[DFT (PBE)] TaNbCo4 in P-3m1, +1% biaxial strain in the (0001) plane: volume per atom = 13 Å³/atom
[SevenNet-l3i5 (machine-learned potential)] TiFePd3Ni3 in P-4m2: volume per atom = 13 Å³/atom
[PET-OMat-S (machine-learned potential)] Fe3C in Pnma, -0.8% biaxial strain in the (001) plane: volume per atom = 9 Å³/atom; vs measured: unstrained Fe3C (Pnma): volume 9.68 Å³/atom (200 K, diffraction)
[r2SCAN+D3(BJ)] AgIn in Pm-3m: volume per atom = 20 Å³/atom